Crystal, Space group, Case, Method, Remark, Result, lab value
Cu2Zn2Ge3I12, C2/m, -, r²SCAN+rVV10, -, B_0 20 GPa, -
Pb3Bi2S6, R-3m, -, HSE06 with spin-orbit coupling, -, calculated energy band gap 0.58 eV, -
PbP2O7, "P-1, triclinic", -, HSE06, -, calculated energy band gap 4.05 eV, -
Li12SbAs3, Pm-3m, -, HSE06, -, magnetic moment per atom 0.00 Bohr magnetons per atom, -
GaAl3Sb4, I-42m, -, r²SCAN, -, volume 29.3 Å³/atom, -
mcconnellite (cuprous chromite), -, -, r²SCAN+U, -, B_0 170 GPa, "bulk modulus = 156 GPa (delafossite, powder, 298 K, 3rd-order Birch-Murnaghan fit, high-pressure XRD)"
ilmenite-type ZnTiO3, R-3, -, "a hybrid's calculation of manganese's light (HSE06 ΔSCF on r²SCAN+U's structure, scaled to measurement)", -, Mn²⁺ emission energy 1.78 eV, -
KB4CN3(001) surface, "Cmcm, orthorhombic", -, r²SCAN, may be polar, γ_surf 0.59 J m-2, -
Ta3AgBa4O12, "Im-3m, cubic", -, r²SCAN, -, theoretical density 7.93 g cm⁻³; formation energy ΔE_cp relative to the most competing phases 82 meV per atom; E_coh 6.44 eV/atom, -
InAt, "Fm-3m, cubic", -, HSE06, -, magnetic moment per atom 0.00 Bohr magnetons per atom, -
Ga4ZrTm(11-1) surface, "C2/m, monoclinic", -, r²SCAN, -, work function φ 4.53 eV, -
BiMgCs(0001) surface, "P6_3/mmc, hexagonal", -, r²SCAN+rVV10, -, γ_surf 0.33 J m-2, -
lutetium orthovanadate, "C2/m, monoclinic", -, r²SCAN+rVV10, -, volume 11.0 Å³/atom, "LuVO4 (I41/amd): volume = 12.80 Å³/atom (298 K, diffraction)"
Sr5Sn2P6, Pbam, (120) surface, r²SCAN, perhaps lowered by a distortion, γ_surf 0.83 J m-2, -
MnNb11As2Te14, Pm, -, r²SCAN, -, formation enthalpy -0.56 eV/atom, -
H4Si3O4, "I-42d, tetragonal", -, r²SCAN+D4, -, theoretical density 1.56 g cm⁻³; formation energy ΔE_cp relative to the most competing phases 62 meV per atom, -